Computed values

Cs2Na2IrO4 (space group C2/m)
functional: r2SCAN
maximum local magnetic moment: 1.19 Bohr magnetons

BeNi2F9 (space group P1)
functional: r²SCAN+U
maximum local magnetic moment: 0.97 Bohr magnetons
μ_0M_s: 0.09 T

BeFe2(SO4)F4 (space group Amm2)
functional: r²SCAN+U
maximum local magnetic moment: 3.42 Bohr magnetons
μ_0M_s: 0.00 T
min(E_non-FM) − EFM: -3 meV per magnetic atom

CrSbSe3 (space group Pnma)
functional: r2SCAN
maximum local magnetic moment: 2.93 Bohr magnetons
μ_0M_s: 0.29 T
min(E_non-FM) − EFM: 2 meV per magnetic atom
experimental value: net moment = 0.6 μB/atom (at 1.8 K, by magnetometry, on a polycrystal)

Eu2NBr (space group P6_3/mmc)
functional: r2SCAN
maximum local magnetic moment: 6.65 Bohr magnetons
μ_0M_s: 1.83 T
spin polarization ratio at the Fermi energy (absolute value): 100 %
min(E_non-FM) − EFM: 5 meV per magnetic atom

TmMnCo2Si2 (space group Pmn2_1)
functional: r2SCAN
remark: 4f moments left out
maximum local magnetic moment: 3.49 Bohr magnetons
μ_0M_s: 0.57 T
spin polarization ratio at the Fermi energy (absolute value): 24 %
min(E_non-FM) − EFM: 15 meV per magnetic atom

Na2Ru3Rh3B4 (space group P6/mmm)
functional: r2SCAN
maximum local magnetic moment: 0.83 Bohr magnetons
μ_0M_s: 0.23 T
spin polarization ratio at the Fermi energy (absolute value): 38 %
min(E_non-FM) − EFM: 18 meV per magnetic atom

LiMn2Se2S (space group Cc)
functional: r2SCAN
maximum local magnetic moment: 3.99 Bohr magnetons
μ_0M_s: 0.76 T
spin polarization ratio at the Fermi energy (absolute value): 100 %
min(E_non-FM) − EFM: 6 meV per magnetic atom